Simulation summary

Crystal & Symmetry & lab value & Method & Volume [Å³ per atom] \\
\hline
triclinic RbH$_2$I$_3$O$_9$ & P1 & volume 15.07 Å³/atom (293 K, diffraction) & r2SCAN & 15.1 \\
monoclinic CuAu$_8$In$_2$ & C2/m & - & r2SCAN & 17.8 \\
Li5Cr2V3O10 & P-1 & - & r²SCAN+U & 8.8 \\
monoclinic Na$_3$NdPm$_2$S$_6$ & C2/m & - & r2SCAN & 24.2 \\